Computed values

At the r2SCAN+rVV10 level, monoclinic Sc₃Pt₂Rb₃S₁₀ [C2/m] shows a formation energy per atom of -1.47 eV atom⁻¹. At the r2SCAN meta-GGA level, orthorhombic K₂O₇Cl [Pmn2₁] shows an average volume per atom of 16.1 Å³ per atom. At the r2SCAN+U level, monoclinic CeSrCs₂I₆ [C2/m] shows an average volume per atom of 51.4 Å³ per atom. According to r2SCAN meta-GGA, rhombohedral V₂BrCl₃ [R3̄m] has a computed band gap of 2.36 eV. According to r2SCAN+rVV10 fit to orders, mean field, orthorhombic NiCs₂I₄ [Cmcm] has a mean-field Néel temperature T_N from energy mapping of 86 K. According to r2SCAN meta-GGA, SrRhSi3 [I4mm] has a bulk modulus B_0 of 105 GPa. According to r2SCAN+D3, orthorhombic Ti₂N₂BrCl [Pmmn] has a formation energy per atom of -1.73 eV atom⁻¹. According to r2SCAN+D3, monoclinic Se₂S₆I₂ [C2/c] has a computed E_g (direct) of 1.86 eV. At the r2SCAN meta-GGA level, monoclinic Cr₂NiSe₄ [C2/m] shows a computed band gap of 0.24 eV. At the r2SCAN meta-GGA level, SnMo6S8 [R-3] shows a density ρ of 5.58 g/cm^3, an energy above the convex hull of competing phases of 28 meV/atom, a crystal binding energy relative to isolated atoms of 4.78 eV atom⁻¹ and a DOS at E_F of 0.70 per eV per atom. At the r2SCAN meta-GGA level, hexagonal Fe₂AgCs₂O₃ [P6₃/m] shows a computed band gap of 0.86 eV. According to r2SCAN meta-GGA, orthorhombic Mo₂VSi₆ [C222] has an average volume per atom of 13.1 Å³ per atom. At the r2SCAN meta-GGA level, tetragonal Pd₂BaAs₂ [I4/mmm] shows a shear modulus μ of 35 GPa and an elastic modulus (E) of 93 GPa. At the r2SCAN meta-GGA level, rhombohedral KScC₂O₆ [R3̄m] shows a magnetic moment of 0.00 μ_B/atom. According to HSEsol, monoclinic Zn₂P₂S₆ [C2/m] has a computed E_g (direct) of 3.55 eV, a density ρ of 3.16 g/cm^3 and an energy above the convex hull of competing phases of -2 meV/atom. When it is measured, the density is 3.18 g/cm³ (monoclinic). At the r2SCAN meta-GGA level, monoclinic SmLiO₂ [P2₁/c] shows a density ρ of 6.66 g/cm^3 and an energy above the convex hull of competing phases of -10 meV/atom. When it is measured, the density is 6.64 g/cm³ (δ, powder, from unit cell). According to r2SCAN meta-GGA, rhombohedral Na₂SiTeO₆ [R3] has an average volume per atom of 11.4 Å³ per atom. According to r2SCAN meta-GGA, orthorhombic CuLiAsO₄ [Imma] has an average volume per atom of 9.9 Å³ per atom. According to r2SCAN meta-GGA, BaMn2SnSb [P4/nmm] has a density ρ of 5.95 g/cm^3, an energy above the convex hull of competing phases of 43 meV/atom, a crystal binding energy relative to isolated atoms of 3.41 eV atom⁻¹ and a DOS at E_F of 0.20 per eV per atom. According to DD-r2SCANH with spin-orbit coupling, calcite LuBO3 [R-3c] has a computed band gap of 8.66 eV. According to r2SCAN meta-GGA, trigonal Ga₂Ni₇Ta₃ [P3̄m1] (spin polarization neglected) has an average volume per atom of 12.7 Å³ per atom. At the HSE06 hybrid DFT level, Rb2NaAlP2 [Ibam] shows a computed band gap of 2.18 eV. According to r2SCAN meta-GGA, CsCl-type ZnPd has an average volume per atom of 13.9 Å³ per atom. Experimentally, ZnPd (P4/mmm) has a volume of 14.06 Å³/atom (diffraction). According to DD-r2SCANH with spin-orbit coupling, monoclinic ZnLi₂SiSe₄ [Pc] has a computed band gap of 4.26 eV. At the r2SCAN+U level, rhombohedral FeMnLiF₆ [R3] shows a maximum local magnetic moment of 4.17 μ_B, a μ_0M_s of 0.00 T and an energetic preference for ferromagnetism over the lowest-lying alternative ordering of -98 meV per magnetic atom. At the HSE06 hybrid DFT level, tetragonal AlCuSiSe₄ [I4̄] shows a computed E_g (direct) of 3.02 eV, a density ρ of 4.50 g/cm^3 and an energy above the convex hull of competing phases of 25 meV/atom. Experimentally, AlCuSiSe4 (tetragonal) has a density of 4.23 g/cm³. According to r2SCAN+rVV10, trigonal PdLi₂Te₂ [P3̄m1] has a magnetic moment of 0.00 μ_B/atom. According to r2SCAN+U, tetragonal CoI₆ [I4₁/a] has a magnetic moment of 0.00 μ_B/atom. At the DFT (PBE) level, Fe2O [Pn-3m] shows a density ρ of 5.44 g/cm^3, a crystal binding energy relative to isolated atoms of 4.67 eV atom⁻¹ and a DOS at E_F of 0.42 per eV per atom. At the r2SCAN+U+rVV10 level, cubic PdNiCs₂Cl₆ [Fm3̄m] shows a maximum local magnetic moment of 1.55 μ_B and a μ_0M_s of 0.00 T. According to r2SCAN meta-GGA, tetragonal NiY [I4₁/amd] has a bulk modulus B_0 of 80 GPa. At the r2SCAN meta-GGA level, Na2C2 [I41/acd] shows a formation energy per atom of 0.11 eV atom⁻¹. In the lab, it shows a formation enthalpy of 17.16 kJ/mol (298 K).